{"formula": "zinc-blende AlP", "sg": "F-43m", "case": "+3.38% shear strain between [110] and [001]", "xc": "GGA-PBE", "remark": "without LO-TO splitting", "highest zone-center phonon [cm⁻¹]": 437, "measured": "unstrained AlP (zincblende, F-43m): zone-centre TO phonon 54.5 meV"}
{"formula": "scandium nitride", "sg": "F4̄3m", "case": "constrained to the InN lattice", "xc": "BLYP", "remark": "without LO-TO splitting", "highest zone-center phonon [cm⁻¹]": 364, "measured": "ScN (Fm-3m): highest zone-centre phonon 340.7 cm⁻¹ (film, spectroscopic ellipsometry)"}
{"formula": "WMoS₂Se₂", "sg": "Pm", "case": "(001) plane strained biaxially by -3%", "xc": "SevenNet-l3i5+D3(BJ) (machine-learned potential)", "remark": "without LO-TO splitting", "highest zone-center phonon [cm⁻¹]": 417}
{"formula": "K₂CaH₂Cl₂", "sg": "P4/mmm", "xc": "PBE+D3(BJ)", "remark": "without LO-TO splitting", "highest zone-center phonon [cm⁻¹]": 1229}